DFT results

Q: What does r2SCAN give for PdP4 (#12)?
A: The volume is 17 A^3/atom.

Q: What does r2SCAN give for ScNb7 (#229)?
A: The density ρ is 7.81 g/cc, the energy relative to competing phases is 97 meV/atom, the atomization energy per atom is 6.03 eV per atom and the DOS at EF is 1.36 per eV per atom.

In the lab, CuGaS2 (chalcopyrite, I-42d) shows a band gap of 2.43 eV.
Q: What does HSE06 give for CuAu-ordered CuGaS2 (#115)?
A: The calculated bandgap energy is 1.7 eV.

Task: estimate the PBEsol, Reuss's bound at 300 K result for Ni3Ti-type TiPd3.
Answer: PBEsol Reuss bulk modulus KR at 300 K 197.9 GPa

In experiments on HBO2 (P21/c), the volume is 8.79 Å³/atom (183 K, diffraction).
Q: What does r2SCAN give for HBO2 (#7)?
A: The volume is 7 A^3/atom.

Q: What does r2SCAN give for LaFe2P2 (I4/mmm)?
A: The volume is 17 A^3/atom.

Task: estimate the LDA result for PtBe5 (F-43m).
Answer: absorption length at 30.4 nm (TDDFT) 25.6 nm, absorption length at 58.4 nm (TDDFT) 9.7 nm, reflectance at a wavelength of 30.4 nm from time-dependent density functional theory 0.62 % and reflectance at a wavelength of 58.4 nm from time-dependent density functional theory 25.4 %

Task: estimate the r2SCAN+rVV10 result for Ba3Ag2Te6 (#44).
Answer: E_f -1.2 eV per atom